Formula & Space group & Case & measured & Functional & Remark & Result \\
\hline
ordered Sc$_{0.25}$Ga$_{0.25}$Al$_{0.5}$N & Pm, no. 6 & - & - & PBE & without LO-TO splitting & highest-frequency Γ mode without LO–TO splitting 697 1/cm \\
ordered W$_{0.5}$Mo$_{0.5}$S$_{1.75}$Se$_{0.25}$ & Pm, no. 6 & (001)-plane biaxial strain: -0.5% & - & GFN1-xTB (tight binding) & - & volume 17.3 Å³/atom \\
CdHg$_{5}$Te$_{6}$ & C2, no. 5 & - & - & LDA & - & E$_{f}$ -0.15 eV/atom \\
ordered PbGe$_{0.5}$Si$_{0.5}$O$_{4}$ & P3m1, no. 156 & - & - & PBEsol & - & volume 24.6 Å³/atom \\
Bi2Te3 & R-3m & +1.2% biaxial strain in the (0001) plane & - & PBE+D3(BJ) & - & lowest ω$_{opt}$(Γ) (< 0 if imaginary) 42.01 1/cm \\
Au2Pb & Fd-3m & +2.4% biaxial strain in the (110) plane & - & PBEsol & - & ⟨σ$_{∥}$⟩ (tension positive) 2.704 GPa \\
monoclinic InSe & C2/m, no. 12 & - & InSe (gamma (layered), R3m): highest zone-centre phonon 227 cm⁻¹ (Raman) & PET-OMAD-S+D3(BJ) (machine-learned potential) & without LO-TO splitting & highest-frequency Γ mode without LO–TO splitting 221 1/cm \\
Mn$_{2}$ZnS$_{3}$ & Immm, no. 71 & - & - & SCAN & not the ground state & total magnetic moment per atom 1.65 Bohr magnetons per atom \\
MnHg$_{2}$Ge$_{2}$ & Fmmm, no. 69 & - & - & vdW-DF-C09 & not the ground state & DOS within ~0.2 eV of E$_{F}$ 0.397 states/eV per atom; near-E$_{F}$ spin polarization 44.24 %; largest on-site spin moment 0.743 μ_B \\
NaLiS & P6$_{3}$/mmc, no. 194 & - & - & PET-OMAD-S+D3(BJ) (machine-learned potential) & without LO-TO splitting & highest-frequency Γ mode without LO–TO splitting 464 1/cm \\
ordered Mo$_{0.75}$W$_{0.25}$Si$_{2}$ & Immm, no. 71 & - & - & MACE-MPA-0 (machine-learned potential) & - & lowest ω$_{opt}$(Γ) (< 0 if imaginary) 138.6 1/cm \\
Co$_{5}$Ag$_{2}$Cu & P3m1, no. 156 & - & - & r2SCAN & - & total magnetic moment per atom 1.13 Bohr magnetons per atom \\
ordered Hf$_{0.5}$Ti$_{0.5}$WSi$_{2}$ & Pm, no. 6 & - & - & r2SCAN & - & E$_{f}$ -0.35 eV/atom \\
ordered Mg$_{0.5}$Zn$_{0.5}$Se & P6$_{3}$mc, no. 186 & +3.6% equibiaxial strain in (0001), other strain components zero & - & PBE0@PBE & - & theoretical energy band gap 3.12 eV \\
BaCaNb2O6 & P4/mmm & - & - & PBE & - & DOS within ~0.2 eV of E$_{F}$ 0.261 states/eV per atom \\
ordered Hf$_{0.25}$Ti$_{0.75}$Si$_{0.5}$Ge$_{0.5}$ & Pm, no. 6 & - & - & PBE & - & lattice constant a 5.147 Å; b 3.735 Å; lattice parameter c 6.729 Å; mass density 6.721 g/cm³; average nearest-neighbor distance 2.562 Å; β (conventional cell) 90.36 ° \\